PBEsol+D3 run on Zn5CdS3Se3 (space group P3m1, no. 156) finished: harmonic average of the effective mass of holes over crystal directions = 0.341 m_e
LDA run on Ca2PtInN (space group P4/mmm) finished: mean atomic volume = 18.7 A^3/atom
GGA-PBEsol run on CaScPt2Ga2 (space group P-3m1), on the lattice of SrScPt2Ga2 finished: ρ(300 K) = 26.4 μΩ-cm
PET-OMAD-S (machine-learned potential) run on NiAs-type MgSe finished: incompressibility = 62 GPa; vs observed: MgSe (Fm-3m): bulk modulus = 62.8 GPa (powder, energy-dispersive X-ray diffraction under pressure)
HISS run on Ga2AlAg3Se6 (space group P31m, no. 157) finished: theoretical band gap = 1.47 eV
r²SCAN run on ordered Cd0.5Zn0.5Se0.25Te0.75 (space group P-4m2, no. 115) finished: harmonic average of the effective mass of holes over crystal directions = 0.227 m_e
HSE run on SnHf2 (space group Cmmm, no. 65), +1% equibiaxial strain in (100) finished: mean atomic volume = 21.8 A^3/atom
GGA-PBEsol run on Rb2SeCl4IBr (space group I4mm, no. 107), +2.4% equibiaxial strain in (110) finished: orientationally averaged electronic relative permittivity ε_r,∞ = 4.097, polarization-averaged long-wavelength refractive index = 2.024